Crystal	Symmetry	System	Theory	Result	lab value
P3O2I7	Pm	-	optB86b-vdW	density 3.79 g/cm³; energy above competing phases 131 meV/atom	-
CsGeBi	P63mc	-	r2SCAN+rVV10	density 6.08 g/cm³; energy above competing phases 109 meV/atom; cohesive energy 2.71 eV/atom	-
LiCoAlF6	P42nm	-	r2SCAN+U	density 3.71 g/cm³; energy above competing phases -2 meV/atom	-
Tl2Hg3S4	C2/c	-	r2SCAN+rVV10	volume 25.4 Å³ per atom	volume 25.07 Å³/atom (293 K, diffraction)
HgIrF6	R-3	-	r²SCAN	density 7.36 g/cm³; energy above competing phases -53 meV/atom; cohesive energy 3.25 eV/atom	-
Au2AsS2	C2/m	-	HSE	theoretical band gap 2.13 eV	-
Ca2NbMoO6	P21/c	-	r²SCAN	volume 12.1 Å³ per atom	-
FeNbF6	P-1	-	r2SCAN+U	net magnetic moment 0.38 μB per atom	-
Ni3Pt	R-3m	-	r²SCAN	density 12.92 g/cm³; energy above competing phases 17 meV/atom; cohesive energy 4.98 eV/atom; states at Fermi level 1.00 per eV per atom	-
Lu2BeB2C2	Cmmm	-	r²SCAN	density 8.06 g/cm³; energy above competing phases 72 meV/atom; cohesive energy 6.25 eV/atom; states at Fermi level 0.27 per eV per atom	-
MgAg3Al2	P-3m1	ISPIN = 1	r²SCAN	density 6.71 g/cm³; cohesive energy 3.00 eV/atom; states at Fermi level 0.19 per eV per atom	-
CsTaB2O6	Pmn21	-	GGA-PBE	theoretical band gap 3.50 eV	-
TiW2O6	P42/mnm	-	r²SCAN	bulk modulus 282 GPa	-
UTiSb	P4/nmm	-	GGA-PBE	density 9.78 g/cm³; energy above competing phases 178 meV/atom; cohesive energy 4.92 eV/atom; states at Fermi level 1.85 per eV per atom	-
CuCr2O7 (copper dichromate)	P21	-	r2SCAN+U	net magnetic moment 0.10 μB per atom	-
K2BiNbO6	Ima2	-	evGW0 from PBE	least direct gap by evGW0 1.10 eV	-
LaPdIn	P-62m	-	GGA-PBE	density 8.11 g/cm³; cohesive energy 4.23 eV/atom; states at Fermi level 0.97 per eV per atom	-
NiHfS2	P21/m	-	r²SCAN	volume 16.9 Å³ per atom	-
CsCoCrF6	Imma	-	r2SCAN+U	net magnetic moment 0.00 μB per atom	-
LiTiCu2	P4/nmm	-	r²SCAN	formation energy -0.04 eV per atom	-
RbAu5	P6/mmm	-	r²SCAN	density 13.48 g/cm³; energy above competing phases -43 meV/atom; cohesive energy 3.19 eV/atom; states at Fermi level 0.22 per eV per atom	-
PdCl2 (palladium chloride)	R-3m	-	r2SCAN+rVV10	volume 21.8 Å³ per atom	PdCl2 (Pnnm): volume 23.33 Å³/atom (diffraction)
Sr4GeO6	R-3c	compare: mixture	DFT-LDA	volume in LDA 13.78 Å³ per atom; formation energy in LDA -2.881 eV per atom	-
BeP2N4 (beryllium phosphorus nitride)	P21/m	-	GGA-PBE	shear modulus 121 GPa; Young's modulus 299 GPa	-